With r²SCANh, we obtain for cubic SrTiO3 (Pm-3m) a lattice constant a of 3.896 Å. Experimentally, SrTiO3 (Pm-3m) has a = 3.9 Å (cubic).
With PBEsol, we obtain for AlB2-type TaB2 (P6/mmm) a lattice constant a of 3.087 Å and a lattice constant c of 3.282 Å. Measurements on it find a = 3.08, c = 3.27 Å (AlB2 type).
Calculations on Zr5Pb3 (P63/mcm) with r²SCAN+D3 yield a lattice constant a of 8.582 Å and a lattice constant c of 5.827 Å. In experiments on Zr5Pb3 (P63/mcm), a = 8.529, c = 5.852 Å (diffraction).
Calculations on rhombohedral CsGeCl3 (R3m) with r2SCAN yield a lattice constant a of 7.682 Å and a lattice constant c of 9.510 Å.
With vdW-DF-cx, we obtain for B32 lithium aluminide a lattice constant a of 6.363 Å. Experimentally, it has a = 6.37 Å (δ, cubic).
With AM05, we obtain for lead chromate (P21/c) a lattice constant a of 6.810 Å, a lattice constant b of 7.521 Å, a lattice constant c of 8.738 Å and a cell angle β of 126.53 degrees. Experimentally, PbCrO4 (P21/c) has b = 7.406 Å (4.5 K, time-of-flight neutron powder diffraction, on the paper's own axes).
Calculations on calcium hydroxide (P-3m1) with revPBE+D3 yield a lattice constant a of 3.602 Å and a lattice constant c of 4.726 Å. In the lab, Ca(OH)2 (P-3m1) shows a = 3.58 Å.
With r²SCAN+D4, we obtain for titanium trisulfide (P21/m) a lattice constant a of 5.001 Å, a lattice constant b of 3.404 Å, a lattice constant c of 8.863 Å and a cell angle β of 97.36 degrees. Experimentally, it has a = 4.968, b = 3.401, c = 8.81 Å (295 K, powder X-ray diffraction, on the paper's own axes).
With revPBE, we obtain for vacancy-ordered double perovskite cesium tin(IV) iodide a lattice constant a of 12.625 Å. Experimentally, it has a = 11.534 Å (10 K, time-of-flight neutron powder diffraction).
With B3LYP, we obtain for defect chalcopyrite cadmium indium telluride (I-4) a lattice constant a of 6.530 Å and a lattice constant c of 12.842 Å. In experiments on CdIn2Te4 (I-4), a = 6.205, c = 12.41 Å (defect chalcopyrite, 298 K).
With BEEF-vdW, we obtain for hexagonal InGaO3 (P63/mmc) a lattice constant a of 3.376 Å and a lattice constant c of 12.262 Å. As measured, it has a = 3.31, c = 12.039 Å (database record of J. Inorg. Nucl. Chem. 30).
With PBEsol, we obtain for gupeiite (triiron silicide) a lattice constant a of 5.528 Å. As measured, it has a = 5.653 Å (D0_3).
With PBE+U, we obtain for Ni3TeO6 (R3) a lattice constant a of 5.198 Å and a lattice constant c of 14.036 Å. As measured, it has a = 5.103, c = 13.755 Å (diffraction).
Calculations on BaSn2S5 (Pccn) with MS2 yield a lattice constant a of 6.712 Å, a lattice constant b of 10.801 Å and a lattice constant c of 11.505 Å. Measurements on it find a = 6.674, b = 10.607, c = 11.394 Å (293 K, diffraction, on the paper's own axes).
Calculations on RbPb2Br5 (I4/mcm) with PBEsol yield a lattice constant a of 8.338 Å and a lattice constant c of 14.611 Å. As measured, RbPb2Br5 (I4/mcm) has a = 8.43, c = 14.5 Å (K3_4).
Calculations on alpha-VIr with OFR2 yield a lattice constant a of 5.742 Å, a lattice constant b of 6.698 Å and a lattice constant c of 2.795 Å. Measurements on it find a = 5.791, b = 6.756, c = 2.796 Å (diffraction, on the paper's own axes).
Calculations on chalcopyrite AgAlS2 (I-42d) with r2SCAN yield a lattice constant a of 5.726 Å. As measured, it has a = 5.707, c = 10.28 Å (chalcopyrite, 298 K).
With revPBE, we obtain for bismuth selenoiodide (Pnma) (remark: it relaxed far from the starting structure) a lattice constant a of 11.850 Å, a lattice constant b of 4.388 Å and a lattice constant c of 13.190 Å. In the lab, it shows a = 8.697, b = 4.221, c = 10.574 Å (293 K, diffraction, on the paper's own axes).
Calculations on VCl3 (R-3) with vdW-DF2 yield a lattice constant a of 6.174 Å and a lattice constant c of 17.646 Å. As measured, it has a = 6.02, c = 17.38 Å (DO5).
With HSE06, we obtain for zinc disulfide (Pa-3) a lattice constant a of 5.963 Å. In the lab, it shows a = 5.954 Å.
Calculations on Lu5Ge3 (P63/mcm) with PBE yield a lattice constant a of 8.293 Å and a lattice constant c of 6.217 Å. In experiments on it, a = 8.24, c = 6.17 Å (hexagonal).
Calculations on ζ-Fe2N-type divanadium carbide with r²SCAN+D3 yield a lattice constant a of 4.489 Å, a lattice constant b of 5.713 Å and a lattice constant c of 4.979 Å. In experiments on V2C (Pbcn), a = 4.57, b = 5.742, c = 5.026 Å (diffraction, on the paper's own axes).
Calculations on full-Heusler Pd2TiSn with revPBE yield a lattice constant a of 6.507 Å. When it is measured, a = 6.335 Å (cubic MnCu2Al-type full Heusler, 300 K, powder XRD).
With r2SCAN, we obtain for AlB2-type TiB2 (P6/mmm) a lattice constant a of 3.025 Å and a lattice constant c of 3.222 Å. Experiment gives TiB2 (P6/mmm) a = 3.03 Å.